DFT results

formula  space group  system  observed  theory  atomic volume [Å³/atom]
Ag3GeS4  Pmn21  -2% uniaxial strain along [001]  -  PBEsol  21.4
Bi6S2Te7  No. 12  -1.5% (100) biaxial strain  -  r2SCAN+D3(BJ)  32.7
Hg5S2SeTe2  C2/m  -  -  PBEsol  23.7
Na2H11PO8  Pmn21  +3% uniaxial strain along [100]  unstrained Na2H11PO8 (Pmn21): volume = 9.40 Å³/atom (diffraction)  PET-OMat-S+D3(BJ) (machine-learned potential)  9.5
calcium hexafluorotitanate  No. 225  +2% (001) biaxial strain  unstrained CaTiF6 (R-3m): volume = 16.99 Å³/atom (diffraction)  PBEsol  18.0
Cu2Na4I5Cl  No. 12  -  -  r2SCAN  28.7
titanium carbide  No. 194  -  TiC (Fm-3m): volume = 10.13 Å³/atom (diffraction)  PET-OMAD-S (machine-learned potential)  10.5
D022 Pd3Nb  -  -  volume = 14.90 Å³/atom (diffraction)  LDA  14.6
FePd8  I4/mmm  -  -  SOGGA  14.1
GeSi3C3Sn  No. 156  uniaxially strained by -2% along [0001]  -  PBEsol  13.8
CH7F5N6O2S  P-1  -  volume = 10.11 Å³/atom (293 K, diffraction)  rVV10  9.7
Al4CuCo5  No. 123  -  -  CHGNet 0.3.0 (machine-learned potential)  11.6
C2H5PO2  No. 1  at a pressure of 4 GPa  -  r2SCAN+D3(BJ)  7.9
B4P2NSb  No. 156  -  -  PET-OMAD-S (machine-learned potential)  11.7
CdZrN2  I41/amd  +0.5% uniaxial strain along [001]  -  PBEsol  12.7
NbMo2Se4Te2  P-6m2  -  -  rev-vdW-DF2  23.0